Simulation summary

Formula & Symmetry & System & Theory & Remark & Result & measured \\
\hline
monoclinic diarsenic triselenide & - & point defect Te_Se (site 1 of 3), on 1 of 24 sublattice sites & rev-vdW-DF2 & - & calculated largest gap near EF 1.115 eV; calculated highest occupied to lowest unoccupied eigenvalue gap 1.115 eV & undoped As2Se3 (P21/c): band gap = 1.99 eV (single crystal, 10 K, electroabsorption) \\
triclinic Ag3Cu3P2S8 & #1 & - & r²SCAN+rVV10 & - & calculated largest gap near EF 1.475 eV; calculated highest occupied to lowest unoccupied eigenvalue gap 1.475 eV & Ag1.5Cu1.5PS4 (alloy, Pmn21): band gap = 2.37 eV (diffuse reflectance) \\
monoclinic CaV2O6 (calcium metavanadate) & #12 & - & DFT-HSE06 & - & calculated largest gap near EF 4.430 eV; calculated highest occupied to lowest unoccupied eigenvalue gap 4.430 eV & - \\
CuBSe2 & Pna21 & - & B1WC & - & calculated largest gap near EF 2.639 eV; calculated highest occupied to lowest unoccupied eigenvalue gap 2.639 eV & - \\
monoclinic CuWO3F2 & #11 & point defect Ag_Cu, on 1 of 4 sublattice sites & DSH & doubtful & calculated largest gap near EF 4.128 eV & - \\
orthorhombic BaO3 & #41 & - & DFT-HSE06 & - & calculated largest gap near EF 4.300 eV; calculated highest occupied to lowest unoccupied eigenvalue gap 4.300 eV & - \\
tetragonal MgAg2SnTe4 & #82 & point defect Ga_Sn, on 1 of 5 sublattice sites & DFT-HSE06 & - & calculated largest gap near EF 1.111 eV; calculated highest occupied to lowest unoccupied eigenvalue gap 0.000 eV & - \\
ferroelectric lithium metatantalate & #161 & point defect Cd_Li, on 1 of 8 sublattice sites & r²SCAN+D3(BJ) & - & calculated largest gap near EF 3.963 eV; calculated highest occupied to lowest unoccupied eigenvalue gap 0.000 eV & undoped LiTaO3 (R3c): band gap = 4.53 eV (powder, diffuse reflectance) \\
kesterite MgCu2SnSe4 & - & point defect Pb_Sn, on 1 of 4 sublattice sites & DFT-HSE06 & doubtful & calculated largest gap near EF 0.708 eV & - \\
monoclinic Mg2Cd3ZnTe6 & #8 & point defect Zn_Mg^× (site 2 of 2), 36 atoms per supercell & HISS+SOC & - & calculated largest gap near EF 2.042 eV; calculated highest occupied to lowest unoccupied eigenvalue gap 2.042 eV & - \\
tetragonal Ga5AlP6 & #115 & point defect Si_Ga (site 3 of 3), on 1 of 20 sublattice sites & DFT-HSE06 & - & calculated largest gap near EF 1.869 eV; calculated highest occupied to lowest unoccupied eigenvalue gap 0.000 eV & - \\
Pb6Se5Te & Pmmm & S substituting for Se (site 2 of 3), 1 in 20 & DFT-HSE06 & - & calculated largest gap near EF 0.629 eV; calculated highest occupied to lowest unoccupied eigenvalue gap 0.629 eV & - \\
rhombohedral Na4RuH6 & #167 & - & DFT-HSE06 & - & calculated largest gap near EF 3.448 eV; calculated highest occupied to lowest unoccupied eigenvalue gap 3.448 eV & - \\
wurtzite BP & P63mc & Sn substituting for B, 6.25% Sn & GFN1-xTB (tight binding) & doubtful & calculated largest gap near EF 1.232 eV & undoped BP (adamantine, F-43m): band gap = 2.0 eV (300 K) \\
orthorhombic MgCdSSe & #26 & point defect P_S, on 1 of 8 sublattice sites & r²SCANh & - & calculated largest gap near EF 1.398 eV; calculated highest occupied to lowest unoccupied eigenvalue gap 1.186 eV; total magnetic moment per cell 1 Bohr magnetons; max. atomic spin moment ms 0.471 Bohr magnetons & - \\
Y3MoO6 & R-3 & - & HISS & - & calculated largest gap near EF 3.871 eV; calculated highest occupied to lowest unoccupied eigenvalue gap 3.871 eV; max. atomic spin moment ms 2.052 Bohr magnetons & - \\
chalcopyrite copper aluminium ditelluride & - & - & r²SCANh & - & calculated largest gap near EF 2.339 eV; calculated highest occupied to lowest unoccupied eigenvalue gap 2.339 eV & band gap = 2.06 eV (approximate) \\
hexagonal CaCdPH & #186 & point defect Vac_H^×, 32 atoms per supercell & DFT-HSE06 & - & calculated largest gap near EF 0.415 eV; calculated highest occupied to lowest unoccupied eigenvalue gap 0.347 eV; total magnetic moment per cell 1 Bohr magnetons; max. atomic spin moment ms 0.114 Bohr magnetons & - \\
zinc orthosilicate phase II & - & point defect H_O, on 1 of 16 sublattice sites & DFT-HSE06 & - & calculated largest gap near EF 3.087 eV; calculated highest occupied to lowest unoccupied eigenvalue gap 1.102 eV; total magnetic moment per cell 1 Bohr magnetons; max. atomic spin moment ms 0.075 Bohr magnetons & undoped Zn2SiO4 (willemite, R-3): band gap = 5.4 eV \\
triclinic InAl2As3 & #1 & - & TPSS & - & calculated largest gap near EF 1.149 eV; calculated highest occupied to lowest unoccupied eigenvalue gap 1.149 eV & - \\
CaMgTaN3 & P21/m & neutral N vacancy (next to 3 Ca and 3 Ta), 24-atom cell & DFT-HSE06 & - & calculated largest gap near EF 0.971 eV; calculated highest occupied to lowest unoccupied eigenvalue gap 0.000 eV & - \\
Y2ZnO4 & C2/m & Cd substituting for Zn, 1 in 4 & DFT-HSE06 & - & calculated largest gap near EF 4.258 eV; calculated highest occupied to lowest unoccupied eigenvalue gap 4.258 eV & - \\
trigonal Cd4Zn2Se5Te & #156 & point defect P_Se (site 2 of 5), on 1 of 15 sublattice sites & DFT-HSE06 & - & calculated largest gap near EF 1.059 eV; calculated highest occupied to lowest unoccupied eigenvalue gap 0.000 eV & - \\
chalcopyrite CdGeP2 & I-42d & Pd substituting for Ge, 6.25% Pd & r²SCANh & - & calculated largest gap near EF 0.665 eV; total magnetic moment per cell 2 Bohr magnetons; max. atomic spin moment ms 0.493 Bohr magnetons & undoped CdGeP2 (I-42d): band gap = 1.8 eV \\
hexagonal NaLiTe & #189 & point defect Bi_Te (next to 6 Li and 3 Na), x_Bi = 5.56% & DD-RSH-CAM & doubtful: the k-mesh, or the interpolation on it, may be too coarse & calculated largest gap near EF 2.005 eV & - \\
monoclinic In2TiF6 & #12 & point defect S_F (site 1 of 2), on 1 of 18 sublattice sites & DFT-PBEsol & - & calculated largest gap near EF 0.771 eV; calculated highest occupied to lowest unoccupied eigenvalue gap 0.000 eV & - \\
cubic Fr2RbGaF6 & #225 & point defect Al_Ga, on 1 of 4 sublattice sites & DFT-HSE06 & - & calculated largest gap near EF 7.758 eV; calculated highest occupied to lowest unoccupied eigenvalue gap 7.758 eV & - \\
monoclinic ZrTi2SnS8 & #10 & point defect Ga_Sn, on 1 of 4 sublattice sites & HSE06+D3(BJ) & - & calculated largest gap near EF 0.859 eV; calculated highest occupied to lowest unoccupied eigenvalue gap 0.000 eV & - \\
Mn2CoO6 & - & sheet & HISS & - & calculated largest gap near EF 3.800 eV; calculated highest occupied to lowest unoccupied eigenvalue gap 3.800 eV; max. atomic spin moment ms 2.818 Bohr magnetons & - \\
tetragonal Cu6TaVTe8 & #115 & point defect Va_Te^× (next to 3 Cu and 1 Ta), 32 atoms per supercell & AK13 & - & calculated largest gap near EF 0.938 eV; calculated highest occupied to lowest unoccupied eigenvalue gap 0.938 eV & - \\
trigonal Ba3ZrFe2O9 & #164 & point defect S_O (next to 2 Fe), x_S = 3.7% & HISS & doubtful: the cells may differ in a second way, such as a distortion that only some of them made, so their differences needn't come from the stated change & calculated largest gap near EF 1.562 eV; calculated highest occupied to lowest unoccupied eigenvalue gap 1.562 eV; max. atomic spin moment ms 3.978 Bohr magnetons & - \\
La3SbO3 & P-1 & Ge substituting for Sb, 1 in 4 & HSE12s & doubtful & calculated largest gap near EF 0.705 eV; total magnetic moment per cell 0.000 Bohr magnetons; max. atomic spin moment ms 0.000 Bohr magnetons & - \\